Simulation summary

| Formula | Symmetry | System | Method | Remark | Result | measured |
|---|---|---|---|---|---|---|
| Ag1 N4 Sc2 Ti1 | P$\bar{6}$m2 | - | revPBE | - | density of states within about 0.2 eV of the Fermi level 0.197 states/eV per atom | - |
| Mo3 S8 Ta1 | Imm2 | -0.5% uniaxial strain parallel to [001] | vdW-DF | - | volume 20.1 Å³ per atom | - |
| Li1 Nb1 S3 | R3c | - | r²SCAN+D3(BJ)-ATM | - | lowest optical phonon at the zone centre (negative if imaginary) 82.92 cm⁻¹ | - |
| calcite-type vanadium borate | - | (0001)-plane biaxial strain: -0.5% | DFT (PBE) | - | net magnetic moment 0.40 μB per atom | unstrained VBO3 (R-3c): net moment 0.362 μB/atom (from static magnetisation) |
| CoCuAl | F-43m | - | DFT (PBEsol) | - | formation energy 0.23 eV per atom | - |
| hexagonal germanium dioxide | - | (11$\bar{2}$0)-plane biaxial strain: +1.5% | DFT (PBE) | - | mean electron effective mass 0.43 electron masses | - |
| Ga3PAsSb | Imm2 | -1.2% uniaxial strain along [001] | PBE+D3 | - | calculated band gap 0.48 eV | - |
| Pt3 Sn2 Zn3 | Pmm2 | - | DFT (PBEsol) | - | formation energy -0.30 eV per atom | - |
| Sc2 Si1 Zn1 | P4/mmm | - | DFT (LDA) | - | volume 16.9 Å³ per atom | - |
| iron diboride | Pnma | (010)-plane biaxial strain: +2% | PET-OMat-S+D3(BJ) (machine-learned potential) | - | lowest optical phonon at the zone centre (negative if imaginary) 217.8 cm⁻¹ | - |
| C1 Fe3 Ga1 | Pm$\bar{3}$m | alternating spin-up and spin-down (111) planes | DFT (PBE) | - | volume 11.0 Å³ per atom | - |
| Hf2 Rh1 | I4/mcm | - | PET-OMAD-S (machine-learned potential) | - | formation energy -0.57 eV per atom | Hf2 Rh1 (Fd-3m): formation enthalpy -0.693 eV per atom (give or take 0.016) |
| ordered Sn$_{0.75}$Ge$_{0.25}$S$_{0.5}$Se$_{1.5}$ | P$\bar{3}$m1 | (0001)-plane biaxial strain: -0.8% | PBE+D3(BJ) | doubtful: the gap is so narrow that the bands may be crossed or inverted | calculated band gap 0.09 eV | - |
| TiMoCoAl5 | P4/mmm | +1% uniaxial strain along [100] | SevenNet-l3i5 (machine-learned potential) | - | energy relative to the unstrained cell 0.017 meV/atom; uniaxial stress, positive in tension 0.049 GPa | - |
| Be3 Cd1 S2 Te2 | R3m | at the lattice parameters of Be$_{3}$ZnS$_{2}$Te$_{2}$ | MACE-MPA-0 (machine-learned potential) | - | bulk modulus 74 GPa | - |
| La1 O6 Ru1 Sr2 | R$\bar{3}$ | - | DFT (PBE) | - | lattice constant a 6.063 Å; lattice constant c 14.21 Å; density 5.627 g/cm³; mean distance to the nearest neighbour 2.132 Å | - |
| Al4 N5 Y1 | I4/mmm | - | DFT (r2SCAN) | without LO-TO splitting | highest zone-center phonon frequency 865 cm⁻¹ | - |
| matlockite-type SrFBr | - | -1% uniaxial strain parallel to [110] | DFT (r2SCAN) | - | volume 22.0 Å³ per atom | - |
| O4 P1 Ta1 | Cmmm | +1% uniaxial strain parallel to [010] | PET-OMAD-S (machine-learned potential) | - | volume 9.6 Å³ per atom | - |
| ordered Ge$_{0.25}$Si$_{0.75}$O$_{2}$ | Cmmm | (001)-plane biaxial strain: +0.8% | DFT (PBEsol) | - | lattice constant a 6.036 Å; lattice constant b 6.083 Å; lattice constant c 5.442 Å; density 4.735 g/cm³; mean distance to the nearest neighbour 1.779 Å; shortest distance from Si to its first shell of neighbours 1.762 Å | - |
| Cr3 Mo4 N8 Ti1 | P3m1 | under 4 GPa | MACE-MPA-0 (machine-learned potential) | - | volume 9.3 Å³ per atom | - |
| N1 Nb1 Ta1 | Cm | (001)-plane biaxial strain: -1.6% | DFT (PBE) | - | volume 13.3 Å³ per atom | - |
| Ba2CaTi3O9 | Amm2 | - | LAK | doubtful: it includes the strain energy of another functional's geometry | formation energy -3.41 eV per atom | - |
| Fe2RhPt3Ni2 | Cmmm | - | DFT (PBEsol) | - | volume 13.0 Å³ per atom | - |
| Bi1 Li2 Nb1 O6 | R$\bar{3}$ | (0001)-plane biaxial strain: +1% | HSE06@PBE | - | calculated smallest direct gap 2.895 eV | - |
| Ti3Nb2C2N3 | R3m | +1.5% biaxial strain in the (0001) plane | MACE-MPA-0 (machine-learned potential) | - | energy relative to the unstrained cell 6.744 meV/atom; mean in-plane stress, positive in tension 6.832 GPa | - |
| Al1 Bi1 Nb6 | Pm$\bar{3}$ | - | PET-OMAD-S (machine-learned potential) | - | formation energy -0.11 eV per atom | - |
| Ge1 S2 Sb2 Te2 | Cm | under 0.5 GPa | hybrid DFT (HSE06) | doubtful: the gap is so narrow that the bands may be crossed or inverted | calculated smallest direct gap 0.201 eV | - |
| platinum ditelluride | - | two-dimensional crystal | hybrid DFT (HSE06) | - | ionization potential 5.06 eV | - |
| Ge2 Pb1 Si1 | P3m1 | (0001)-plane biaxial strain: +0.8% | DFT (PBEsol) | - | density of states within about 0.4 eV of the Fermi level 0.171 states/eV per atom; energy relative to the unstrained cell 1.158 meV/atom; mean in-plane stress, positive in tension 0.870 GPa | - |
| Bi4 Pb1 Te7 | P$\bar{3}$m1 | - | PBE+D3(BJ) | - | mean electron effective mass 0.11 electron masses | electron mass 0.29 m_e (strongly degenerate n-type, plasma edge reflectivity) |
| Al1 Ga1 N1 P1 | R3m | under 2 GPa | PET-MAD-S 1.6 (machine-learned potential) | - | volume 15.2 Å³ per atom | - |